Q: What does BEEF-vdW give for trigonal Cu3In2 (P-3m1)?
A: The calculated band gap is 0.00 eV.

Q: What does HSE06@PBE give for Na2SeO4 (Cmcm)?
A: The calculated band gap is 5.50 eV.

Q: What does DFT (LDA) give for alpha-krypton difluoride (P = 2 GPa)?
A: The calculated band gap is 2.48 eV.

Q: What does mTASK give for monoclinic C18H10Cl2O2S2 (P21/c)?
A: The calculated band gap is 1.73 eV.

Q: What does DFT-HSE06 give for Sc2InGa2N5 (I4mm)?
A: The calculated band gap is 1.43 eV.

Q: What does DFT-HSE06 give for rhombohedral Ga4Y3N7 (R3m)?
A: The calculated band gap is 2.33 eV.

Q: What does DFT-r2SCAN give for tetragonal Ca2Ir4InGe3 (P-4m2) (uniaxially strained by -2.4% along [001])?
A: The calculated band gap is 0.00 eV.

Task: estimate the DFT-PBEsol result for tetragonal FePt2Ga (I4/mmm) (uniaxially strained by +2% along [001]).
Answer: calculated band gap 0.00 eV

Task: estimate the HSE12s result for ZrS2 (P63mc).
Answer: calculated band gap 1.77 eV
Experimentally, ZrS2 (phase not stated) has a band gap of 1.68 eV (indirect).

Task: estimate the DFT-r2SCAN result for orthorhombic Ba7Al3O2 (Cmmm).
Answer: calculated band gap 0.00 eV

Q: What does DFT-r2SCAN give for Hf2Co3Ni4 (C2/m) (-1.6% biaxial strain in the (010) plane)?
A: The calculated band gap is 0.00 eV.

Q: What does LDA (VWN) give for LiEuBi (P63/mmc)?
A: The calculated band gap is 0.00 eV.

Task: estimate the PBEsol+D3 result for C4H5IN2O (P-1) (at 8 GPa).
Answer: calculated band gap 3.10 eV

Q: What does r2SCAN-L give for monoclinic ordered Sr0.5Ca0.5PdIn2Si (C2)?
A: The calculated band gap is 0.00 eV.

Task: estimate the DFT-HSE06 result for Zr2HfTaC2N2 (C2/m) (on the lattice of Ti2HfTaC2N2).
Answer: calculated band gap 0.00 eV

Q: What does DFT-HSE06 give for trigonal ordered Mg0.5Hg0.5Se0.25Te0.75 (P3m1)?
A: The calculated band gap is 0.58 eV.

Task: estimate the B1WC result for C14H18Br2N2Pd (P-1) (at 2 GPa).
Answer: calculated band gap 3.62 eV

Task: estimate the DFT-HSE06 result for palmierite-type Ba3Nb2O8 (-1% isotropic strain within the (0001) plane).
Answer: calculated band gap 6.19 eV

Q: What does DFT-HSE06 give for cubic Re3Ir (Pm-3m) (+2% isotropic strain within the (001) plane)?
A: The calculated band gap is 0.00 eV.

Task: estimate the DFT (LDA) result for Ti2VAu (Ama2).
Answer: calculated band gap 0.00 eV

Task: estimate the HISS+SOC result for monoclinic C6FI2N3O6 (C2) (at the lattice parameters of C6HI2N3O6).
Answer: calculated band gap 2.86 eV

Q: What does DFT-HSE06 give for MgZnO2 (P3m1) (+3% uniaxial strain along [11-20], other dimensions held)?
A: The calculated band gap is 3.38 eV.
Experiment gives MgZnO2 (alloy, P63mc) a band gap of 4.5 eV (film).

Q: What does r2SCAN+rVV10 give for orthorhombic Sr2CoO3H (Immm)?
A: The calculated band gap is 0.00 eV.

Task: estimate the HSE12s result for Cs2PdF3Br (Amm2) (-0.75% biaxial strain in the (001) plane).
Answer: calculated band gap 3.77 eV